Calculated properties

crystal, space group, system, method, remark, result, expt.
AuAgF5, C2/c, "Cd substituting for Ag, 1 in 4", M06-SX, doubtful, theoretical widest gap near the Fermi level 3.057 eV, -
Hf2O8TiV, "Pmmm, no. 47", "neutral vacancy on the oxygen sublattice (next to 1 Hf and 2 Ti), 36-atom supercell", HSE12s, doubtful, theoretical widest gap near the Fermi level 1.232 eV, -
GaS, "R-3m, no. 166", "ruthenium replacing gallium, site fraction 1/14", HSE06+D3(BJ), doubtful, theoretical widest gap near the Fermi level 0.900 eV, "GaS (3-layer polytype, R-3m): band gap 2.55 eV (film, room-temperature photoluminescence)"
Ruddlesden-Popper Ba2O4Zr, -, "cesium replacing barium, site fraction 1/10", r²SCAN, -, theoretical widest gap near the Fermi level 3.613 eV; theoretical gap between filled and empty levels 0.000 eV, -
Sr2ZrGeO6, Fm-3m, -, HSE, -, theoretical widest gap near the Fermi level 5.934 eV; theoretical gap between filled and empty levels 5.934 eV, -
AlB4N5, "Imm2, no. 44", "neutral vacancy on the aluminum sublattice, 50-atom supercell", r2SCAN+rVV10, -, theoretical widest gap near the Fermi level 2.301 eV; theoretical gap between filled and empty levels 0.335 eV, -
AlB3N4, "P-43m, no. 215", "neutral vacancy on the aluminum sublattice, 64-atom supercell", GGA-PBEsol, -, theoretical widest gap near the Fermi level 2.357 eV; theoretical gap between filled and empty levels 0.648 eV, -
α-Ga2O3, "R-3c, no. 167", "phosphorus replacing gallium, site fraction 1/16", HSE, -, theoretical widest gap near the Fermi level 2.396 eV; theoretical gap between filled and empty levels 2.248 eV, "undoped Ga2O3 (α, corundum, R-3c): band gap 5.1 eV"